intermetallic SrAgSn (P6_3/mmc, no. 194) was studied in r²SCAN+SOC (remark: doubtful: it relaxed to a cell whose proportions differ from the given one's by over 8%), where its lowest ω_opt(Γ) (< 0 if imaginary) equals 38.56 cm^-1.
GaAlBi2 (I-42d) was studied in PET-MAD-S 1.6 (machine-learned potential), where its ΔHf equals -0.01 eV/atom.
Experiment gives unstrained V2O5 (layered V2O5 (PDF 41-1426), Pmmn) a highest zone-centre phonon of 996 cm⁻¹ (powder, operando Raman spectroscopy). Within HSE06+D3(BJ), the vanadium oxide V2O5 (P-1, no. 2) (-2% uniaxial strain along [100]) (remark: without LO-TO splitting) is found to have a highest-frequency Γ mode without LO–TO splitting of 1092 cm^-1.
Within rev-vdW-DF2, MgCd2Zn3Se6 (Pmm2) is found to have a calculated band gap of 0.96 eV.
Within r2SCAN, the beryllium cadmium mercury telluride BeCdHg2Te4 (P-42m, no. 111) is found to have a ΔHf of -0.32 eV/atom.
Within PBEsol, Sc2HfN (Immm) is found to have a transverse sound velocity vt of the polycrystalline aggregate of 2.382 km s⁻¹ and a Debye temperature from elastic constants of 306.6 K.
Within MACE-MPA-0+D3(BJ) (machine-learned potential), the strontium calcium oxide SrCa2O3 (P-3m1, no. 164) is found to have a bulk modulus B of 106 GPa.
the cesium scandium oxide CsScO2 (P4/nmm, no. 129) was studied in r2SCAN, where its hole effective mass (harmonic mean over directions) equals 2.619 m₀.
Within r2SCAN, CuBS2 (I-42d, no. 122) is found to have a bulk modulus B of 123 GPa.
Within PBEsol+U, the lithium barium titanium oxide Li2BaTiO4 (I-42m, no. 121) is found to have a hole effective mass (harmonic mean over directions) of 1.277 m₀, a GH of 32.36 GPa, an E_VRH of 85.48 GPa, a c11 of 143.9 GPa and a c12 of 62.10 GPa.
Experiment gives Mg2SiO4 (forsterite, Pnma) a band gap of 8.8 eV. Within DD-RSH-CAM, spinel Mg2SiO4 is found to have a calculated band gap of 9.19 eV.
AlB3N4 (P-4m2, no. 115) (-1.5% uniaxial strain along [110]) was studied in r2SCAN, where its cell length a equals 2.657 Å, its cell length c equals 7.788 Å, its theoretical density equals 3.488 g/cc, its mean NN distance equals 1.622 Å, its min. N–1NN distance equals 1.594 Å and its maximum distance from N to its first-shell neighbors equals 1.602 Å.